Simulation summary

1. CuPt-ordered GaAlAs2 in R3m: r2SCAN+rVV10 ΔE_f -0.52 eV atom⁻¹
2. AlCuGeTe₄ in #82: AFQMC on the volume (with the RPA's size correction) bulk modulus from auxiliary-field quantum Monte Carlo 42.5 GPa, AFQMC equilibrium volume 29.13 Å^3/atom, relative AFQMC correction to the equilibrium volume -2.1 %
3. β-KSiH3 in Pnma: diffusion Monte Carlo on cohesion (with LDA's fixed nodes) E_coh (DMC) 2.72 eV atom⁻¹
4. AsSb₃Te₃ in #11: r2SCAN+rVV10 ΔE_f -0.04 eV atom⁻¹
5. Fe₅Sn₇(110) slab in #107: r2SCAN E_vac − E_F 4.33 eV
6. CsMnSe₃Sm in #63: HSE06 (remark: 4f levels left out) calculated smallest direct gap 2.93 eV
7. Mg₂PtSi in #194: r2SCAN incompressibility 108 GPa
8. MnNiSi(013) slab in #62: r2SCAN E_vac − E_F 4.60 eV
9. AlIS in #14: r2SCAN net magnetization 0.00 μB/atom
10. CuLiTe in #129: r2SCAN net magnetization 0.00 μB/atom
11. sodium dimolybdate(001) slab in #64: r2SCAN ionization potential 7.09 eV
12. Sc3AlO6 in Ia-3, (111) surface: r2SCAN specific surface energy 1.09 J/m²
13. Al₂Fe₃Th in #65: r2SCAN+DMFT at 600 K with a fixed double counting, paramagnetic paramagnetic DMFT band gap 0.0 eV, highest DMFT-calculated instantaneous local moment along the quantization axis 2.12 Bohr magnetons, DMFT local moment m_loc on long timescales 1.33 Bohr magnetons
14. SnTc₂Ti₃ in #164, double counting: fixed, bands: pbesol, kelvin: 600: PBEsol+DMFT at 600 K with a fixed double counting, paramagnetic paramagnetic DMFT band gap 0.0 eV, mass enhancement m*/m from DFT+DMFT 1.14, DMFT Sommerfeld coefficient per mole of formula units 3.7 mJ/(mol K²), largest long-lived local moment along one axis in paramagnetic DMFT 0.06 Bohr magnetons, highest DMFT-calculated instantaneous local moment along the quantization axis 1.64 Bohr magnetons
15. Ir₂O₇Sr₃ in #13: r2SCAN max. atomic moment 0.35 Bohr magnetons, magnetization 0.00 T, FM stabilisation energy against the most favourable competing order -3 meV per magnetic atom [expt.: Ir2O7Sr3 (tetragonal Ruddlesden-Popper n=2, Ccce): ordered moment = 0.52 μB (for Ir, neutron diffraction)]
16. GeNTi₆(101̄4) slab in #166: r2SCAN specific surface energy 2.28 J/m²
17. CuMg₂O₈V₂ in #14: HSE06 calculated bandgap 3.58 eV
18. ordered Cd₀.₅Zn₀.₅Te in #115: r2SCAN+rVV10 incompressibility 47 GPa
19. luzonite AsCu₃S₄: HSE06 with spin-orbit coupling HSE06 direct–fundamental gap difference including SOC 0.14 eV, E_g(HSE06) − E_g(HSE06+SOC) 0.01 eV
20. rock-salt ScBi in Fm-3m: r2SCAN ΔE_f -0.84 eV atom⁻¹
21. beta-Li2SO4 in P21/c: r2SCAN net magnetization 0.00 μB/atom
22. O₃ScV in #73: r2SCAN+U calculated bandgap 1.06 eV
23. aluminum phosphate in #4: r2SCAN low-frequency dielectric constant 3.8 [expt.: AlPO4 (phase not stated): static permittivity = 3 (microwave dielectric ceramic)]
24. BaMg2RhH8 in P42/mmc, (112) surface: r2SCAN E_vac − E_F 2.86 eV
25. Al₄CoFe₂ in #139: r2SCAN (remark: the magnetic order is undecided) net magnetization 0.00 μB/atom
26. Ge4SeS3 in P-1: r2SCAN calculated bandgap 1.32 eV
27. ordered PtSe₀.₅S₀.₅ in #115: HSE06 net magnetization 0.00 μB/atom
28. NiGeO2 in P21, (10-1) surface: r2SCAN+U specific surface energy 0.59 J/m²
29. As₄Ca₃U in #139: HSE06 calculated smallest direct gap 1.19 eV
30. Co₅MgTi₄ in #123: r2SCAN (remark: the magnetic order is undecided) net magnetization 0.33 μB/atom
31. AuO₆Sc₃ in #61: r2SCAN net magnetization 0.00 μB/atom
32. LiAlGeS4 in I-4: r2SCAN density 2.54 g/cc, energy relative to competing phases 9 meV per atom, cohesive energy (E_coh) 3.99 eV atom⁻¹